Computed values

Task: estimate the r2SCAN result for BaPt2Al2 (112) (space group I4/mmm, #139).
Answer: work function 3.28 eV

Q: What does r2SCAN+rVV10 give for SrAuBi (space group P4/nmm, #129)?
A: The volume is 29.6 Å³/atom.
In the lab, SrAuBi (P63/mmc) shows a volume of 28.80 Å³/atom (diffraction).

Task: estimate the r2SCAN result for BaMo2As2 (space group P4/mbm).
Answer: net moment 0.00 μB/atom

Q: What does VASP (RPBE) give for the (111) surface of copper at 100 Pa and 250 °C (remark: counted from water less hydrogen)?
A: The energy of adsorbed O is 1.02 eV.

Q: What does an estimate of Eu²⁺'s light (r2SCAN+U ΔSCF and a learned potential's force constants) give for demartinite (K2SiF6)?
A: The estimated Stokes shift of Eu²⁺ is 0.31 eV and the estimated width of Eu²⁺'s emission band at 300 K is 215 meV.

Q: What does r2SCAN give for interstitial H in CaYNi4 (space group F-43m)?
A: The binding energy of one added H atom is 0.42 eV, the volume that one added H atom takes up is 4.8 Å³ and the change of the cell's net moment with one H atom added is -0.73 μB.

Q: What does VASP (PBEsol with hybrid band edges) give for GeO2 grown in a hydrogen ambient (10^−3 bar, 1300 °C, anion share 1) with Ga at a doping level of 10^18.5 cm⁻³ and given a post-growth anneal at 1025 °C (remark: hydrogen from H2 or its compound with the anion, whichever gives it the lower chemical potential)?
A: The acceptor level is 0.178 eV.

Task: estimate the r2SCAN+rVV10 result for AcPd (space group Cmcm, #63).
Answer: volume 27.8 Å³/atom

Q: What does our DFT code (LDA, charged gate) give for CN|Si1Ge1Si1|F at −1.2% strain with 20×10¹² electrons per cm²?
A: The gate voltage is -1.86 V and the capacitance-equivalent thickness is 1.69 nm.

Task: estimate the r2SCAN result for VP2 (space group C2/m, #12).
Answer: net moment 0.00 μB/atom

Q: What does r2SCAN give for the (0001) surface of Tb2AlC2H (space group R-3m) (remark: 4f levels left out)?
A: The ionization energy is 4.36 eV.

Task: estimate the HSE (33% exact exchange) defect and phase energies in mass action result for a solid solution of 48 mol% ZnTe in MgTe, Li-doped at a level of 10^17.3 cm⁻³, after growth at 600 °C with anion share 1.
Answer: supersaturation -0.356 eV

Q: What does r2SCAN+rVV10 give for Sn2OIF (021) (space group Cmme, #67)?
A: The semilocal electron affinity is 3.97 eV and the semilocal ionisation energy is 5.63 eV.

Task: estimate the r2SCAN result for Pt4TlAs4P2 (space group C2/c).
Answer: density 10.84 g/cm³, energy above competing phases 54 meV/atom, cohesive energy 4.43 eV/atom and states at Fermi level 0.30 per eV per atom

Q: What does r2SCAN give for SrCd2Br6 (space group R-3, #148)?
A: The mean electron mass is 0.38 m_e.

Q: What does RPBE give for Ba(OH)2 (space group C2, #5) (compare: structure)?
A: The volume in RPBE is 19.31 Å³ per atom and the formation energy in RPBE is -1.693 eV per atom.
In experiments on Ba(OH)2 (phase not stated), the formation enthalpy is -944.7 kJ/mol (298 K). In experiments on Ba(OH)2 (P21/c), the volume is 12.54 Å³/atom (300 K, diffraction).

Task: estimate the r2SCAN+rVV10 result for PbHfF8 (space group P4/mmm, #123).
Answer: net moment 0.00 μB/atom

Task: estimate the r2SCAN result for AcRuSi3 (100) (space group I4mm, #107).
Answer: work function 3.76 eV

Q: What does VASP (PBEsol) give for SnS with 10% SnSe, doped with 10^20.05 cm⁻³ Na, grown at 400 °C with anion share 0.85?
A: The log10 of the holes per cm³ is 20.05, the acceptor level is 0.00140 eV, the log10 of the compensating charge per cm³ is 13.74, the log10 of the solubility per cm³ is 20.28 and the supersaturation is -0.0878 eV.

Task: estimate the DFT code (r2SCAN) result for WS2 with 10^20.3 niobium dopant atoms per cubic centimetre, synthesized at 1100 °C with the anion share set to 0.76 (remark: in holes, at the solubility limit).
Answer: log10 of the doping limit per cm³ 20.84

Task: estimate the r2SCAN result for AgAuBe68 (space group P3, #143).
Answer: net moment 0.00 μB/atom

Q: What does our DFT code (r2SCAN) give for ZnTe grown in a hydrogen ambient (10^−1 bar, 500 °C, anion share 0.23) with As at a doping level of 10^18.2 cm⁻³ and given a post-growth anneal at 250 °C (remark: an upper limit)?
A: The log10 of the compensating charge per cm³ is 12.

Task: estimate the r2SCAN+rVV10 result for CuFe2S6 (space group Pmn2_1, #31).
Answer: volume 14.3 Å³/atom

Q: What does r2SCAN+rVV10 give for FrSbO3 (0001) (space group R-3, #148)?
A: The semilocal ionisation energy is 4.06 eV and the semilocal electron affinity is 1.08 eV.

Q: What does HSE06 give for fourfold vacancy in polar HfO2 at Δμ(O) = −4.13 eV (remark: Fermi level 2 eV below the conduction edge)?
A: The formation energy is 2.21 eV.

Q: What does PBEsol give for Th2ZrIr3Sn3 (space group Amm2, #38)?
A: The volume is 21.1 Å³/atom.

Task: estimate the optB86b-vdW result for kyawthuite (BiSbO4) (space group C2/c, #15).
Answer: density 8.28 g/cm³ and energy above competing phases -63 meV/atom

Q: What does HSE06 with PBE spin-orbit shift and PBE potential alignment give for the cation-first junction between Al3InAs2Sb2 and underlying AlGa3Sb4 held at +0% strain (remark: positive if it keeps its carrier in the second material)?
A: The valence band offset is 0.366 eV and the conduction band offset is -0.255 eV.

Q: What does r2SCAN give for LiBa3Tb8Pd4O20 (space group P1) (remark: 4f levels left out)?
A: The theoretical band gap is 0.00 eV.

Q: What does RPBE give for Mg4Rh7P6 (111) (space group Im-3m, #229)?
A: The adsorption energy of H by RPBE is -0.19 eV, the adsorption energy of O by RPBE is 0.19 eV and the adsorption energy of H less that of O by RPBE is -0.38 eV.

Task: estimate the r2SCAN+rVV10 result for TlCl (space group Cmcm).
Answer: net moment 0.00 μB/atom

Task: estimate the r2SCAN result for N on O's site in AgV2SbO8 (space group C2/m).
Answer: width of the defect's emission band at half its height, at 300 K 0.45 eV and defect's Huang-Rhys factor 6.2